First-principles data

## Mg2CrCo3S8 (R-3m), neutral Cr-on-Co antisite, 28-atom cell
PBEsol results
remark: not the ground state
theoretical widest DOS gap near the Fermi level EF: 0.305 eV
theoretical E_LUMO − E_HOMO: 0.305 eV

## Rh₃In₄ (R3̄m), neutral vacant In site (VIn) (7-fold site), 28-atom cell, Rh-rich growth conditions
PET-OMat-S (machine-learned potential) results
formation enthalpy: 1.61 eV

## Al3GaSe2S2Te2 (P1)
HSE06 results
V/N: 27.4 Å³ per atom

## Hf7Zr3 (Immm)
PBEsol results
density of states within about 0.2 eV of the Fermi energy: 1.164 states/eV per atom

## Pd₄Cu₅ (I4/mmm), (110) slab, 11.3-Å-thick slab
r2SCAN results
mean nearest-neighbour distance: 2.590 angstrom
slab thickness between the outermost nuclei: 9.677 angstrom
shortest nearest-neighbor distance: 2.569 angstrom

## Bi₂Ti₄O₁₁ (bismuth tetratitanate) (P1̄), S-on-O substitution (SO) (site 5 of 6), on 1 of 22 sublattice sites
mBEEF results
remark: doubtful: it includes the strain energy of another functional's geometry
ΔE_sub: 4.24 eV

## Mo₂SiGe₃ (Cm)
PBEsol results
remark: without LO-TO splitting
maximum zone-center phonon frequency (no LO-TO splitting): 347 cm-1

## PdIn (C2/m)
LDA results
density of states within about 0.4 eV of the Fermi energy: 0.371 states/eV per atom

## RuIrO₄ (Cmmm), (010) slab, 6.3-Å-thick slab
r2SCAN results
density of states within about 0.2 eV of the Fermi energy: 0.562 states/eV per atom

## LaPd₂Al₂ (P4/nmm)
r2SCAN results
cell parameter a: 4.433 angstrom
unit-cell edge length c: 10.05 angstrom
experimental value: a = 4.439, c = 9.915 Å (tetragonal CaBe2Ge2 type, powder X-ray diffraction)

## V (Im-3m), Na substituting for V, 1 in 32
r2SCAN results
ΔE_sub: 4.05 eV

## Nb₇Rh (R3̄m), neutral Rh on the Nb site (RhNb) (site 1 of 3), 32-atom supercell
r2SCAN results
mean radial displacement of the defect's first coordination shell (positive outward): -0.010 angstrom
maximum atomic displacement in the host lattice: 0.076 angstrom